DFT (PBE) run on YReOs2Si2 [Cmmm] finished: V/N = 16.6 Å³/atom
DFT (PBEsol) run on Sc2BN3 [P-3m1, no. 164] finished: V/N = 9.2 Å³/atom
SevenNet-l3i5 (machine-learned potential) run on hcp Au [P63/mmc, no. 194] finished: V/N = 18.2 Å³/atom; vs expt.: volume = 17.77 Å³/atom (diffraction)
DFT (PBEsol) run on MnFeNi2P2 (manganese iron nickel phosphide) [Pmn21, no. 31], +1% biaxial strain in the (001) plane finished: V/N = 10.8 Å³/atom
MACE-MPA-0 (machine-learned potential) run on intermetallic PtCu4 [Immm, no. 71], +0.8% biaxial strain in the (001) plane finished: V/N = 12.9 Å³/atom
PET-MAD-S 1.6 (machine-learned potential) run on Ba2ZrNbO6 [P4/mmm], -4.5% uniaxial strain along [001] finished: V/N = 14.0 Å³/atom
DFT-LDA run on CdPtH6 (cadmium platinum hydride) [R-3, no. 148], at 1.5 GPa finished: V/N = 8.3 Å³/atom
DFT (PBE) run on ordered Hf0.5Ti0.5O2 [Cm, no. 8], +3% biaxial strain in the (010) plane finished: V/N = 14.2 Å³/atom
SevenNet-l3i5 (machine-learned potential) run on WMoCoB2 [Cmmm] finished: V/N = 10.5 Å³/atom
PET-OMat-S (machine-learned potential) run on intermetallic AgCuCd [Imma, no. 74] finished: V/N = 17.5 Å³/atom
PET-OMat-S (machine-learned potential) run on Heusler InCo2Fe, -1.5% biaxial strain in the (001) plane finished: V/N = 13.2 Å³/atom; vs expt.: unstrained InCo2Fe (Fm-3m): volume = 11.67 Å³/atom (diffraction)
SevenNet-0 (machine-learned potential) run on HfTi6N7 (hafnium titanium nitride) [C2/m, no. 12], -0.8% uniaxial strain along [001] finished: V/N = 9.9 Å³/atom
DFT (PBE) run on CsNaPb2Br6 (cesium sodium lead bromide) [P4/mmm, no. 123] finished: V/N = 43.2 Å³/atom
DFT (PBE) run on Li3NO4 [Pnma, no. 62] finished: V/N = 9.1 Å³/atom
r2SCAN meta-GGA run on intermetallic IrRh [P4/mmm, no. 123], -2.25% biaxial strain in the (001) plane finished: V/N = 13.7 Å³/atom
PET-OMat-S (machine-learned potential) run on intermetallic Pt3Cd4 [C2/m, no. 12], -1% biaxial strain in the (001) plane finished: V/N = 20.8 Å³/atom